{"formula": "CsAsF4", "sg": "P21", "case": "(10-1) surface", "xc": "DFT-r2SCAN", "surface energy per unit area [J m⁻²]": 0.1}
{"formula": "Rh3Pd2", "sg": "R-3m", "xc": "r2SCAN+rVV10", "spin polarization of the current (negative for minority spin) [%]": 0.00, "root-mean-square Fermi speed ⟨v_F²⟩^(1/2) [10⁵ m/s]": 4.53, "minimum plasma energy ħω_p over all directions [eV]": 5.81, "ρλ [10⁻¹⁶ Ω m²]": 5.4, "resistivity × electron MFP, best axis [10⁻¹⁶ Ω m²]": 4.6, "highest ρλ among the transport axes [10⁻¹⁶ Ω m²]": 8.1}
{"formula": "chalcopyrite copper gallium telluride", "sg": "I-42d, #122", "case": "temperature: 300", "xc": "Boltzmann equation in the hybrid HSE06", "average lattice thermal conductivity at room temperature from the Boltzmann transport equation (HSE06) [W/m·K]": 9.91, "phonon thermal conductivity κ_ph in the direction where it is lowest, from the Boltzmann equation with HSE06 at room temperature [W/m·K]": 9.73, "HSE06 Boltzmann-transport lattice thermal conductivity anisotropy (highest/lowest direction) at room temperature": 1.05, "phonon ⟨Γ/ω⟩ at room temperature (HSE06, BTE) [%]": 1.07, "relative coherence contribution to the lattice thermal conductivity at room temperature (BTE, HSE06) [%]": 1.28, "experiment": "thermal conductivity 7.4 W/(m K) (300 K)"}
{"formula": "Ho3CoO6", "sg": "R-3", "case": "temperature: 300", "xc": "Boltzmann equation in the hybrid HSE06", "Tr(κ_ph)/3 at room temperature at the HSE06 level [W/m·K]": 11.1, "phonon thermal conductivity κ_ph in the direction where it is lowest, from the Boltzmann equation with HSE06 at room temperature [W/m·K]": 8.97, "HSE06 Boltzmann-transport lattice thermal conductivity anisotropy (highest/lowest direction) at room temperature": 1.36, "phonon ⟨Γ/ω⟩ at room temperature (HSE06, BTE) [%]": 1.32, "relative coherence contribution to the lattice thermal conductivity at room temperature (BTE, HSE06) [%]": 2.65}
{"formula": "CuSi2P3 (010) surface", "sg": "Cc, #9", "xc": "DFT-r2SCAN", "ionisation energy [eV]": 5.0}
{"formula": "KNaGeO3", "sg": "Pna2_1, #33", "xc": "DFT-HSE06", "theoretical band gap [eV]": 5.0}
{"formula": "Ba2IrZn", "sg": "R3m", "xc": "r2SCAN+rVV10", "modulus of rigidity [GPa]": 6, "Young's modulus [GPa]": 17}
{"formula": "Y2MnSi2", "sg": "C2/m, #12", "xc": "DFT-r2SCAN", "maximum local magnetic moment [Bohr magnetons]": 3.47, "magnetisation μ_0M [T]": 0.00, "spin polarization ratio at the Fermi energy (absolute value) [%]": 0.00, "min(E_non-FM) − E_FM [meV per magnetic atom]": -146}
{"formula": "Pd8GeTe2", "sg": "R3c, #161", "xc": "r2SCAN, harmonic", "highest phonon frequency calculated with r2SCAN [cm⁻¹]": 219, "lowest r2SCAN vibrational frequency among modes that double the unit cell (negative for an imaginary mode) [cm⁻¹]": 20, "upper bound over lower bound of the lowest forbidden phonon frequency range (DFT-r2SCAN, 1 if there is none)": 1.04, "1D u_rms(Te) at 0 K (r2SCAN) [Å]": 0.0372, "centroid of the Te-projected phonon DOS calculated with r2SCAN [cm⁻¹]": 120, "tellurium mean force constant ⟨F⟩ calculated with r2SCAN [N/m]": 126}
{"formula": "Sr3In4Al2", "sg": "Cm", "xc": "r2SCAN, from the Fermi surface", "average unscreened plasma frequency [eV]": 2.56}
{"formula": "YPdGa", "sg": "Pnma, #62", "xc": "DFT-PBEsol", "ρ_calc [g/cm³]": 7.70, "DOS at the Fermi level [per eV per atom]": 0.60}
{"formula": "Sc2GeTe4", "sg": "C2/m, #12", "xc": "DFT-r2SCAN", "ρ_calc [g/cm³]": 5.33, "energy relative to competing phases [meV per atom]": 49, "cohesive energy [eV atom⁻¹]": 4.00}
{"formula": "TiVGaN", "sg": "P63mc", "xc": "DFT-r2SCAN", "maximum local magnetic moment [Bohr magnetons]": 0.84, "magnetisation μ_0M [T]": 0.00, "spin polarization ratio at the Fermi energy (absolute value) [%]": 0.00, "min(E_non-FM) − E_FM [meV per magnetic atom]": -36}
{"formula": "KNbSe2", "sg": "P6_3/mmc, #194", "xc": "r2SCAN's bands fitted to HSE06's (with spin-orbit coupling)", "bandgap of the input band structure (HSE06 with SOC) [eV]": 1.22}
{"formula": "YHf4N5", "sg": "I4/m, #87", "xc": "DFT-r2SCAN", "formation energy [eV atom⁻¹]": -1.9}
{"formula": "franklinite (ZFO)", "xc": "HSE06 with independent particles", "HSE06 high-frequency dielectric constant in the independent-particle approximation": 4.25, "HSE06 absorption coefficient at 193 nm [per μm]": 71.38}
{"formula": "ZrVW", "sg": "Imma, #74", "xc": "DFT-r2SCAN", "formation energy [eV atom⁻¹]": -0.1}
{"formula": "Ba4In6O13", "sg": "Iba2, #45", "xc": "r2SCAN's bands fitted to HSE06's (with spin-orbit coupling)", "bandgap of the input band structure (HSE06 with SOC) [eV]": 1.65}
{"formula": "Ca2Cu3Ga6", "sg": "P-62m, #189", "xc": "DFT-r2SCAN", "bulk modulus B_0 [GPa]": 74}
{"formula": "CaCu5-type SrCu5 (11-21) surface", "xc": "DFT-r2SCAN", "surface energy per unit area [J m⁻²]": 1.1}
{"formula": "PbSi3Te4", "sg": "Pm-3m", "xc": "r2SCAN+rVV10", "atomic volume [Å^3/atom]": 27}
{"formula": "RbLiSe", "sg": "P4/nmm, #129", "xc": "r2SCAN+rVV10", "atomic volume [Å^3/atom]": 26}
{"formula": "SnNbO4", "sg": "Cm, #8", "xc": "HSEsol", "remark": "without LO-TO splitting", "ω_max(Γ) [cm⁻¹]": 849}
{"formula": "Cu3AsS4", "sg": "P-43m, #215", "xc": "DFT-HSE06", "remark": "without LO-TO splitting", "ω_max(Γ) [cm⁻¹]": 353}